Calculated properties

delafossite AgAlO2 (space group R-3m, no. 166), at 3 GPa by PET-OMat-S (machine-learned potential) -> cell volume per atom 11 Å3/atom [lab value: AgAlO2 (P63/mmc) at ambient pressure: volume = 11.09 Å³/atom (diffraction)]
orthorhombic Rb3AuI2 (space group Immm, no. 71) by DFT-HSE06 -> cell volume per atom 50 Å3/atom
cubic Ag3Ga (space group Pm-3m, no. 221) by DFT-r2SCAN -> cell volume per atom 17 Å3/atom
cubic HfNb3C4 (space group Pm-3m, no. 221) by PET-OMat-S (machine-learned potential) -> cell volume per atom 12 Å3/atom
rhombohedral KTlSn2Br6 (space group R3, no. 146) by PET-OMat-S (machine-learned potential) -> cell volume per atom 40 Å3/atom
orthorhombic GeTiO4 (space group Pmc21, no. 26) by DFT-HSE06 (remark: doubtful: it relaxed to a cell whose proportions differ from the given one's by over 8%) -> cell volume per atom 14 Å3/atom
monoclinic Tl2HSBr (space group P21/m, no. 11) by MACE-MPA-0 (machine-learned potential) -> cell volume per atom 29 Å3/atom
cubic MnRu2As (space group Fm-3m, no. 225) by DFT-r2SCAN -> cell volume per atom 13 Å3/atom
Ti4NiCu (space group P4/mmm) by PET-OMat-S (machine-learned potential) -> cell volume per atom 15 Å3/atom
orthorhombic Lu4Se3O4 (space group Amm2, no. 38) by DFT-HSE06 -> cell volume per atom 17 Å3/atom
Al2Ga2PAs2Sb (space group P1) by DFT-r2SCAN -> cell volume per atom 24 Å3/atom
tetragonal CsRbInGaO4 (space group I-4, no. 82), at 3 GPa by PET-MAD-S 1.6 (machine-learned potential) -> cell volume per atom 18 Å3/atom
monoclinic HfTeS4 (space group C2/m, no. 12) by DFT (LDA) -> cell volume per atom 22 Å3/atom
tetragonal MgCdHg2Se4 (space group I-42m, no. 121), -1.6% uniaxial strain along [100] by PET-OMAD-S+D3(BJ) (machine-learned potential) -> cell volume per atom 27 Å3/atom
LiCuInAlS4 (space group I-4) by PET-OMAD-S+D3(BJ) (machine-learned potential) -> cell volume per atom 19 Å3/atom
trigonal CaLa2Se3 (space group P-3m1, no. 164) by r²SCAN+SOC -> cell volume per atom 28 Å3/atom
tetragonal TiV5W2 (space group I4/mmm, no. 139) by r²SCAN+SOC -> cell volume per atom 14 Å3/atom
ZrHfAg (space group P4/nmm) by HISS+SOC -> cell volume per atom 21 Å3/atom
orthorhombic ZrRuPtZn (space group Pmmm, no. 47) by r²SCAN+rVV10 -> cell volume per atom 15 Å3/atom
chalcopyrite AgGaTe2 by AM05 -> cell volume per atom 31 Å3/atom [lab value: volume = 29.51 Å³/atom (diffraction)]
RbCdClBr2 (space group P21/m) by MACE-MPA-0 (machine-learned potential) -> cell volume per atom 35 Å3/atom
HgZnS2 (space group R3m) by r²SCAN+D3(BJ)-ATM -> cell volume per atom 22 Å3/atom
PtO (space group P42/mmc) by DFT (LDA) -> cell volume per atom 12 Å3/atom [lab value: volume = 12.34 Å³/atom (diffraction)]
tetragonal ZrCu2Ge2 (space group I4/mmm, no. 139) by DFT-r2SCAN -> cell volume per atom 15 Å3/atom